First-principles data

Q: What does SevenNet-0 (machine-learned potential) give for SrCo$_2$Pb$_2$ (I4/mmm) (remark: doubtful: it relaxed to a cell whose proportions differ from the given one's by over 8%)?
A: The lowest zone-centre optic mode frequency (negative when imaginary) is -67.86 cm^-1.

Q: What does MACE-MPA-0+D3(BJ) (machine-learned potential) give for Cd$_5$HgSe$_4$Te$_2$ (P3m1) (remark: without LO-TO splitting)?
A: The highest Γ-point phonon frequency is 182 cm^-1.

Task: estimate the MS-B86bl result for TiRuWN$_3$ (P-6).
Answer: formation energy per atom -0.3 eV atom⁻¹

Task: estimate the DSH result for BaGa2SiSe6 (P1).
Answer: calculated bandgap 3.6 eV
Measurements on BaGa2SiSe6 (alloy, R3) find a band gap of 2.88 eV.

Q: What does BEEF-vdW give for Ca$_3$Ag (P-6m2)?
A: The density of states within about 0.2 eV of the Fermi energy is 0.913 states/eV per atom, the Hill shear modulus is 8.16 GPa, the E$_{Hill}$ is 21.49 GPa, the elastic constant C$_{11}$ is 25.57 GPa, the elastic constant C$_{12}$ is 16.39 GPa and the elastic constant C$_{13}$ is 12.83 GPa.

Q: What does PET-OMAD-S (machine-learned potential) give for Al₃GaInN₅ (R3m) (-1.5% biaxial strain in the (0001) plane)?
A: The volume is 11 A^3/atom.

Q: What does TASK give for KIrS2 (R3m)?
A: The hole effective mass m$_h$* harmonically averaged over directions is 0.985 mₑ.

Task: estimate the HSE12 result for ZnCdSeTe (R3m).
Answer: calculated bandgap 1.1 eV

Q: What does WC give for PdNi$_3$Ge$_2$ (P4mm)?
A: The calculated bandgap is 0.0 eV.

Task: estimate the HSE06 result for Co$_2$Al$_2$Si (P-3m1) (-1% axial strain in the [0001] direction).
Answer: calculated bandgap 0.0 eV

Task: estimate the r2SCAN+rVV10 result for Nb$_2$S (P4/nmm) (+2% axial strain in the [110] direction).
Answer: calculated bandgap 0.0 eV

Task: estimate the PBEsol result for In$_5$P$_2$AsBi$_2$ (R3m).
Answer: calculated bandgap 0.0 eV

Task: estimate the mTASK result for Sr$_3$Bi$_2$Se$_4$Te$_2$ (R-3m).
Answer: electron band mass 0.29 mₑ

Q: What does LDA give for Sn₄SSeTe₂ (R3̄m) (at 1.5 GPa)?
A: The calculated bandgap is 0.0 eV.

Task: estimate the PBEsol result for CaPtWO$_6$ (P312).
Answer: Debye temperature derived from elastic moduli 344.6 K

Q: What does r2SCAN give for Mg3CdO4 (P4/mmm)?
A: The volume is 11 A^3/atom.

Q: What does PBEsol give for ZrSiC$_2$ (P6$_3$mc)?
A: The volume is 13 A^3/atom.

Q: What does HSE06 give for potassium monouranate (I4/mmm)?
A: The calculated bandgap is 4.0 eV.

Task: estimate the PET-MAD-S 1.6 (machine-learned potential) result for Al$_6$N$_2$P$_2$SbAs (P1).
Answer: lowest zone-centre optic mode frequency (negative when imaginary) 94.39 cm^-1

Q: What does HSE12 give for Ta4Nb2Mo (Cmmm)?
A: The volume is 18 A^3/atom.

Task: estimate the LAK result for Al$_3$InP$_2$AsSb (P1).
Answer: calculated bandgap 1.8 eV

Q: What does PBEsol give for ScWV4 (F-43m)?
A: The lowest zone-centre optic mode frequency (negative when imaginary) is 134.1 cm^-1.

Task: estimate the LDA result for 3R-MoSSe (R3m) (at a pressure of 6 GPa).
Answer: calculated direct band gap 1.705 eV

Q: What does PBEsol give for Au$_4$AgSn$_3$ (Pmm2) (+2% axial strain along [001] at fixed cross-section) (remark: without LO-TO splitting)?
A: The highest Γ-point phonon frequency is 171 cm^-1.

Q: What does PBEsol give for La2Rh2Ag (P2/m) (-2.4% biaxial strain in the (001) plane) (remark: doubtful: it relaxed to a cell whose proportions differ from the given one's by over 8%)?
A: The density of states within about 0.2 eV of the Fermi energy is 0.647 states/eV per atom, the strain energy E$_s$ is 13.42 meV per atom and the half-trace of the in-plane stress tensor (compression negative) is -4.210 GPa.

Task: estimate the HISS result for NaMoAl$_2$F$_6$ (Fm-3m) (same cell size and shape as NaMoTl$_2$F$_6$).
Answer: lowest zone-centre optic mode frequency (negative when imaginary) -129.2 cm^-1

Q: What does PBEsol give for TaNbNi (Fmmm)?
A: The volume is 15 A^3/atom.

Q: What does SCAN+rVV10 give for BaCaZnMg (F-43m)?
A: The calculated bandgap is 0.0 eV.

Task: estimate the LDA result for Mg$_6$S$_2$Te$_3$Se (P1).
Answer: formation energy per atom -1.1 eV atom⁻¹

Q: What does PBEsol give for L1₂-ordered Pt$_3$Ag (biaxially strained by +2.4% in the (001) plane, cell otherwise fixed)?
A: The density of states within about 0.2 eV of the Fermi energy is 0.975 states/eV per atom, the mean Fermi velocity ⟨v$_F$⟩ is 4.054 10⁵ m/s, the strain energy E$_s$ is 25.71 meV per atom and the half-trace of the in-plane stress tensor (compression negative) is 10.47 GPa.

Task: estimate the HSE06 result for LiVF$_6$ (C2/m) (+2.4% axial strain in the [001] direction).
Answer: calculated direct band gap 4.954 eV

Q: What does HSE06 give for TaNbCo3Ni (R3m)?
A: The volume is 12 A^3/atom.